DFT results

Experimentally, CuAlCl4 (P-42c) at ambient pressure has an optical gap of 4.3 eV (powder, diffuse reflectance edge). According to GW (G0W0 from PBE), orthorhombic CuAlCl4 (copper(I) tetrachloroaluminate) (Cmmm) (at p = 6 GPa) has a theoretical VBM–CBM gap of 3.08 eV.
As measured, unstrained Si2N2O (Cmc21) has a volume of 11.81 Å³/atom (diffraction). According to PET-OMat-S (machine-learned potential), orthorhombic Si2N2O (disilicon dinitride oxide) (Cmc2_1) (-1.2% (001) biaxial strain) has an average volume per atom of 11.9 Å³ per atom.
According to MACE-MPA-0 (machine-learned potential), monoclinic VWSi4 (C2/m) (+3% (001) biaxial strain) has an average volume per atom of 13.7 Å³ per atom.
In the lab, MgS (Fm-3m) shows a volume of 17.61 Å³/atom (diffraction). According to GGA-PBEsol, hexagonal MgS (magnesium sulphide) (P6_3mc) has an average volume per atom of 22.6 Å³ per atom.
According to PBE+D3(BJ), monoclinic Hf2ZrS6 (C2/m) (-0.5% (001) biaxial strain) has an average volume per atom of 21.4 Å³ per atom.
According to GGA-PBEsol, a freestanding sheet of C (carbon) (under an in-plane biaxial strain of -3%) has an average nearest-neighbor distance of 1.378 Å, a height difference Δz between the highest and lowest atoms of 0.000 Å, a shortest C–X distance (X in the first shell) of 1.378 Å and a maximum first-shell bond length around carbon of 1.378 Å.
At the HSE06@PBE level, orthorhombic InAl5Sb6 (C222) (under uniaxial strain of +3.6% in the [100] direction) shows a theoretical smallest valence-to-conduction band gap at the same k-point of 1.576 eV.
At the RPBE level, a sheet of MnBi2S4 shows an E_vac − E_CBM of 4.75 eV.
At the MACE-MPA-0+D3(BJ) (machine-learned potential) level, monoclinic AuCu7O4 (P2/m) (remark: doubtful: it relaxed to a cell whose proportions differ from the given one's by over 8%) shows a wavenumber of the lowest-lying optical phonon at the Brillouin zone centre (negative if imaginary) of 43.51 cm^-1.
At the MACE-MPA-0 (machine-learned potential) level, monoclinic Ge3Si3N8 (C2) (+1.5% (001) biaxial strain) shows an average volume per atom of 10.9 Å³ per atom.
At the GGA-PBE level, orthorhombic Mn2IrCu (Pmmm) (under uniaxial strain of +2.4% in the [100] direction) shows a lattice constant a of 2.790 Å, a unit-cell parameter b of 3.618 Å, a lattice parameter c of 5.266 Å, a ρ of 11.42 g cm⁻³, an average nearest-neighbor distance of 2.604 Å and a shortest Mn–X distance (X in the first shell) of 2.580 Å.
According to Stillinger-Weber (force field), CdHgSTe (P3m1) (remark: without LO-TO splitting) has an ω_max(Γ) of 328 cm^-1.
Measurements on MgSnO3 (phase not stated) find an optical gap of 3.38 eV (film, direct allowed, spray-deposited from 1:1 Mg:Sn solution, annealed at 500 C, Tauc plot). According to mBJ, tetragonal MgSnO3 (magnesium metastannate) (I4/mcm) has a theoretical VBM–CBM gap of 3.32 eV.
According to r2SCAN+rVV10, a freestanding sheet of VWSe4 has a net magnetization of 0.16 μ_B/atom.
According to r²SCAN, beta-manganese pyrovanadate (+1% (100) biaxial strain) has a net magnetization of 0.91 μ_B/atom.
At the GGA-PBE level, rhombohedral PbZnSe2 (R-3m) (lattice fixed to that of PbZnS2) shows a DOS within ~0.2 eV of EF of 0.081 states/eV per atom.
According to GGA-PBEsol, orthorhombic SnSi7 (Amm2) (-2% (001) biaxial strain) has an average volume per atom of 21.1 Å³ per atom.
According to GGA-PBE, LaSn2NbO6 (P4/mmm) has an average volume per atom of 16.4 Å³ per atom.
At the SevenNet-l3i5 (machine-learned potential) level, hexagonal TiCo6Si6 (P6/mmm) shows a wavenumber of the lowest-lying optical phonon at the Brillouin zone centre (negative if imaginary) of 24.11 cm^-1.
Experimentally, unstrained NiAs2 (Pnnm) has a volume of 16.29 Å³/atom (diffraction). According to PET-MAD-S 1.6 (machine-learned potential), beta-nickel diarsenide (+1.6% (001) biaxial strain) has an average volume per atom of 16.6 Å³ per atom.
According to DFT-LDA, tetragonal LaYP2 (P4/mmm) has an average volume per atom of 23.9 Å³ per atom.
Measurements on Nb2O5 (phase not stated) find a density of 4.47 g/cm³. At the r²SCAN level, Nb2O5 (Pbam) shows a ρ of 3.668 g cm⁻³, an average nearest-neighbor distance of 1.847 Å, a lattice constant a of 5.489 Å, a unit-cell parameter b of 12.37 Å, a lattice parameter c of 3.546 Å and a minimum pair distance r_min around Nb sites of 1.793 Å.
At the GGA-PBE level, orthorhombic Ba2ZrTiO6 (Pmm2) (at p = 6 GPa) shows an average volume per atom of 13.7 Å³ per atom.
According to MACE-MPA-0 (machine-learned potential), monoclinic MgZnO2 (Cm) (+1% (010) biaxial strain) has a strain energy of 1.382 meV/atom and a direction-averaged in-plane stress σip (positive for tension) of 1.812 GPa.
When AlP (F-43m) is measured, the microindentation hardness is 5.5 GPa and the Debye temperature is 687 K (300 K). At the r2SCAN+D3(BJ) level, zinc-blende AlP (F-43m) shows a polycrystalline Poisson's ratio ν (Hill average) of 0.264, an empirically estimated Vickers hardness of 7.889 GPa, a longitudinal wave velocity of the polycrystalline aggregate of 8.277 km s⁻¹, a polycrystalline transverse sound velocity of 4.687 km s⁻¹ and a Debye temperature from elastic wave velocities of 569.5 K.
According to GGA-PBEsol, CuSbSe2 (P3m1) has an average volume per atom of 25.1 Å³ per atom.
At the rSCAN level, rhombohedral HgCdSeTe (R3m) (lattice fixed to that of HgZnSeTe) (remark: doubtful: the gap is so narrow that the bands may be crossed or inverted) shows a theoretical smallest valence-to-conduction band gap at the same k-point of 0.122 eV.
According to GGA-PBEsol, monoclinic Co3Ni2Si10 (C2/m) (under uniaxial strain of -2% in the [100] direction) has an average volume per atom of 12.5 Å³ per atom.
According to GGA-PBEsol, monoclinic RuCoSi2 (P2_1) has a net magnetization of 0.18 μ_B/atom.
According to r²SCAN, V3Fe3Co2 (P-4m2) (remark: doubtful) has a net magnetization of 1.10 μ_B/atom.
At the GGA-PBE level, ThCr2Si2-type BaCo2As2 shows a net magnetization of 0.20 μ_B/atom.
According to GGA-PBEsol, IrPtAl2 (P4/mmm) (+3% biaxial strain in the (001) plane, other dimensions held) has a DOS within ~0.2 eV of EF of 0.277 states/eV per atom and an average Fermi velocity of 7.523 10⁵ m/s.